First-principles data

We ran r2SCAN meta-GGA on w-BN [P63mc] (+0.5% biaxial strain in the (11-20) plane) and found that its calculated minimum direct band gap is 8.911 eV. When BN (hexagonal (layered), P63/mmc) is measured, the smallest direct gap is 6.42 eV (film, 300 K, photocurrent excitation spectroscopy).

We ran HSE06 hybrid DFT on Rb2TlKH4 [Cmmm] and found that its calculated minimum direct band gap is 2.930 eV.

When Sb₂Se₂Te [R3̄m, no. 166] is calculated with HSE06+D3, the calculated minimum direct band gap is 0.922 eV.

When ZnMg₄S₃Se₂ [R3m, no. 160] is calculated with HSE06 hybrid DFT, the calculated minimum direct band gap is 3.261 eV.

We ran evGW@r²SCAN on K2NiF4-type ZrBa₂O₄ (-1.5% biaxial strain in the (001) plane) and found that its calculated minimum direct band gap is 5.363 eV.

We ran CAM-B3LYP on InGa₂As₃ [P3m1, no. 156] and found that its calculated minimum direct band gap is 2.995 eV.

We ran HSE12s on 2H-AlAuO₂ [P6₃/mmc, no. 194] and found that its calculated minimum direct band gap is 2.896 eV.

We ran LC-ωPBE on B4CO4 [I-4] (at 2.5 GPa) and found that its calculated minimum direct band gap is 12.98 eV.

When wurtzite GaN (+2% biaxial strain in the (11-20) plane) is calculated with DD-r²SCANH, the calculated minimum direct band gap is 3.286 eV. When unstrained GaN (P63mc) is measured, the band gap is 3.5 eV (bulk).

We ran HSE06 hybrid DFT on NaPt2Se3 [R-3m] and found that its calculated minimum direct band gap is 1.472 eV, its harmonic average of the effective mass of holes over crystal directions is 0.677 m₀, its polycrystalline shear modulus in the Voigt-Reuss-Hill approximation is 14.41 GPa, its Young's modulus (Voigt–Reuss–Hill average) is 37.89 GPa, its C11 is 95.02 GPa and its C12 is 31.42 GPa.

We ran HSE06 hybrid DFT on ZnCd₄Mg₂Se₇ [R3m, no. 160] and found that its calculated minimum direct band gap is 1.882 eV.

We ran HSE06 hybrid DFT on CuLu₃O₆ [P1̄, no. 2] (+2% uniaxial strain along [100]) and found that its calculated minimum direct band gap is 2.483 eV, its ΔE vs. the undeformed cell is 2.686 meV per atom and its tension-positive uniaxial stress is 3.449 GPa.

We ran HSE06 hybrid DFT on ZrSrO₂Te [P4mm, no. 99] and found that its calculated minimum direct band gap is 2.557 eV.

When alpha-SnS [Pnma] is calculated with r2SCAN meta-GGA, the calculated minimum direct band gap is 1.506 eV. Experimentally, SnS (Pnma) has a smallest direct gap of 1.3 eV (alpha-SnS, orthorhombic Pnma, single crystal, 300 K, spectroscopic ellipsometry).

When Al₃P₂Sb [P3m1, no. 156] (-2.4% uniaxial strain along [11-20]) is calculated with HSE06 hybrid DFT, the calculated minimum direct band gap is 1.315 eV.

When SrLi₂Na₂P₂ [R3̄m, no. 166] is calculated with HSE06 hybrid DFT, the calculated minimum direct band gap is 1.930 eV.

When cinnabar (HgS) (-1.6% biaxial strain in the (11-20) plane) is calculated with SCAN0, the calculated minimum direct band gap is 3.100 eV. In experiments on unstrained HgS (red HgS, P3121), the band gap is 2.1 eV.

We ran LDA (VWN) on ZnTe [F-43m] (+3% shear strain between [001] and [110]) and found that its calculated minimum direct band gap is 0.897 eV. Experimentally, unstrained ZnTe (F-43m) has a band gap of 2.3 eV (bulk).

We ran r2SCAN meta-GGA on ZnHgCdBeS₄ [Pm, no. 6] and found that its calculated minimum direct band gap is 1.681 eV.

When Ba2ZrSnO6 [Fm-3m] (at 6 GPa) is calculated with HSE06 hybrid DFT, the calculated minimum direct band gap is 6.371 eV. Experimentally, BaZr0.5Sn0.5O3 (alloy, Pm-3m) at ambient pressure has a band gap of 4.2 eV (UV-vis diffuse reflectance at room temperature).

We ran DD-r²SCANH on Pb₆SiO₈ [F4̄3m, no. 216] (on the lattice of Sn6SiO8) and found that its calculated minimum direct band gap is 3.667 eV and its median energy of optical transitions is 7.040 eV.

We ran r2SCAN meta-GGA on ordered Sn₀.₅Si₀.₅O₂ [I4̄, no. 82] (at 7.5 GPa) and found that its calculated minimum direct band gap is 3.838 eV.

We ran WC on ZnMg₂O₃ [I4/mmm, no. 139] (at 8 GPa) and found that its calculated minimum direct band gap is 3.752 eV.

We ran HSE06 hybrid DFT on Ag₂CsCl₂I [P2₁/m, no. 11] and found that its calculated minimum direct band gap is 3.539 eV, its polycrystalline shear modulus in the Voigt-Reuss-Hill approximation is 2.25 GPa, its Young's modulus (Voigt–Reuss–Hill average) is 6.12 GPa, its Poisson's ratio from the Hill-averaged bulk and shear moduli is 0.359, its polycrystalline P-wave velocity is 1.560 km s⁻¹ and its aggregate shear-wave velocity V_S is 0.731 km s⁻¹.

When MgLuNO [P4/mmm, no. 123] is calculated with r2SCAN meta-GGA, the calculated minimum direct band gap is 1.295 eV.

When GaAl6P6As [R3m] is calculated with HSE06 hybrid DFT, the calculated minimum direct band gap is 2.779 eV.

When Mg2In2O5 [R3m] (+1.5% uniaxial strain along [0001]) is calculated with optB86b-vdW, the calculated minimum direct band gap is 1.719 eV.

We ran r²SCANh on AlLiS₂ [P4̄m2, no. 115] and found that its calculated minimum direct band gap is 4.450 eV.

We ran DFT-LDA on Ca4Nb2Se9 [P63/m] and found that its calculated minimum direct band gap is 1.139 eV.

We ran HSE06 hybrid DFT on Cd₂Si₂P₃Bi [C2, no. 5] and found that its calculated minimum direct band gap is 1.181 eV.

When AlCsTe₂ [Ama2, no. 40] is calculated with HSE06 hybrid DFT, the calculated minimum direct band gap is 2.921 eV.

We ran revPBE0 on sphalerite ZnSe (+2% biaxial strain in the (110) plane) and found that its calculated minimum direct band gap is 2.918 eV. In the lab, unstrained ZnSe (sphalerite, F-43m) shows a band gap of 2.58 eV (at Γ).